DFT results

HSE06 gives TlMnInI4 in #11 a magnitude of the largest Mn magnetic moment within atomic spheres of 4.49 μ_B. r2SCAN gives CsZnH3 in P21/c a Cs 5p electron count per atom (filled states) of 6.0, an occupied Cs 5p band center relative to the valence band maximum of -7.38 eV, a Zn 3d electron count per atom (filled states) of 10, an occupied Zn 3d band center relative to the valence band maximum of -5.08 eV, a H 1s electron count per atom (filled states) of 1.6 and an occupied H 1s band center relative to the valence band maximum of -1.58 eV. r2SCAN gives rubidium platinocyanide (Rb2Pt(CN)4) in #74 a volume of 21 A^3/atom. When Rb2Pt(CN)4 (Imma) is measured, the volume is 21.08 Å³/atom (diffraction). r2SCAN+rVV10 gives InPuCl5 in C2/c an electron m* (∥ b) of 7.1 mₑ and an electron effective mass at 11° from the c axis of 12 mₑ. r2SCAN+rVV10 gives C8H18N3S3V in #4 a pressure derivative of the band gap of -72.6 meV/GPa, a calculated dE_g/d ln V of 0.92 eV, a calculated volume deformation potential of the minimum direct band gap of 0.90 eV and a bulk modulus B of 12.6 GPa. r2SCAN+rVV10 predicts that C10H19NO in #4 has an average partial charge on carbon by Bader partitioning of 0.20 e, an average partial charge on hydrogen by Bader partitioning of 0.03 e, an average partial charge on oxygen by Bader partitioning of -1.27 e and an average partial charge on nitrogen by Bader partitioning of -1.31 e. r2SCAN+U shifted to the HSE06 gap predicts that SrMg14NiO16 in #123 has a RI (long-wavelength limit) of 1.72, an ion-clamped dielectric constant of 2.97, a refractive index at a wavelength of 589 nm of 1.74, a zero-frequency electronic birefringence Δn(0) of 0.018, a birefringence Δn at 589 nm of 0.021 and a V-number of 58. r2SCAN+rVV10 shifted to the HSE06 gap predicts that CsCl4F in #12 has a refractive index nb at 589 nm of 1.47, a refractive index at 37° from [001] at a wavelength of 589 nm of 1.48 and an index of refraction at 589 nm along a principal axis tilted 42° from a of 2.32. r2SCAN predicts that KTP-type CsTiO(AsO4) has an average partial charge on cesium by Bader partitioning of 0.90 e, an average partial charge on titanium by Bader partitioning of 2.38 e, an average partial charge on arsenic by Bader partitioning of 2.84 e and an average partial charge on oxygen by Bader partitioning of -1.22 e. r2SCAN gives Na3Nd(BO3)2 in P21/c an elastic stiffness constant C44 of 35.3 GPa, an elastic stiffness constant C55 of 27.9 GPa, an elastic stiffness constant C66 of 21.2 GPa, an elastic stiffness constant C15 of -14.5 GPa, an elastic stiffness constant C25 of -5.0 GPa and an elastic stiffness constant C35 of -7.2 GPa. r2SCAN gives Tc2As3 in #2 a spectral reflectance R(λ) at 450 nm of 47 %, a spectral reflectance R(λ) at 550 nm of 46 %, a spectral reflectance R(λ) at 633 nm of 47 % and a spectral reflectance R(λ) at 650 nm of 47 %. r2SCAN gives ordered NiGa0.8Al0.2 in #123 an elastic shear modulus of 57.0 GPa, a Young modulus of 155 GPa, a ν of 0.36, a mass density of 8.38 g/cc, a bulk modulus B of 178 GPa and a universal anisotropy factor AU of 3.6. r2SCAN predicts that BaLa2Ru in #59 has a bulk modulus B of 16.5 GPa. r2SCAN predicts that Hf6NiIr5 in Immm has a reflectance dip wavelength of 460 nm and a dip reflectivity R_dip of 39 %. r2SCAN gives ordered Ba0.25Ca0.75Au in #123 a Ba 5p electron count per atom (filled states) of 6.0, a Ba 5p-band center vs. EF (occupied states) of -13.95 eV, an Au 5d electron count per atom (filled states) of 9.8 and an Au 5d-band center vs. EF (occupied states) of -4.69 eV. r2SCAN+rVV10 predicts that C2H4LiNaO5 in #2 has a splitting of the top two valence bands of 0.00 eV.